Computed values

PET-OMAD-S (machine-learned potential) run on CNZr₂ (R3̄m, rhombohedral), (112̄0)-oriented surface, 6.5 Å thin film finished: surface energy = 3.12 J m⁻²
r2SCAN run on CaLaCd2 (Fm-3m) finished: DOS within ~0.2 eV of EF = 0.628 states/eV per atom, ⟨vF⟩ = 5.110 10⁵ m/s
PBE run on magnesium germanium nitride (P3m1, trigonal), (112̄0)-oriented surface, 11.2 Å thin film finished: theoretical VBM–CBM gap = 0.73 eV; vs lab value: MgGeN2 (Pna21): band gap = 4.28 eV (film, optical transmittance)
PBE+rVV10L run on α-germanium monoselenide, free-standing 2D crystal, 3L finished: ionization potential (IP) = 4.52 eV; vs lab value: GeSe (orthorhombic (GeS-type, Pnma)): ionisation energy = 5.47 eV (photoemission)
PBE run on ordered ZnGeAs₀.₅P₁.₅ (C2, monoclinic) finished: speed of sound (longitudinal, polycrystalline) = 5.497 km/s, isotropic aggregate VS = 3.245 km/s, Debye temperature ΘD from the average sound velocity = 386.8 K
PW91 run on Sr3Zn6SbAs5 (P31m) finished: energy relative to the composition-weighted average of SrZn₂Sb₂ and SrZn₂As₂ in their P3̄m1 forms = 8.557 meV atom⁻¹
PBE run on Pd2GeSi (Pmma), (100) surface, 7.3 Å film finished: avg. NN distance rNN = 2.505 Å, film thickness measured between the outermost atomic centers = 5.203 Å, min. internuclear distance = 2.463 Å
PET-OMat-S (machine-learned potential) run on Li₆S₈SiW (P4̄2m, tetragonal), neutral S vacancy defect (4-fold site), relative to the pure elements, supercell of 32 atoms finished: energy of formation = 1.65 eV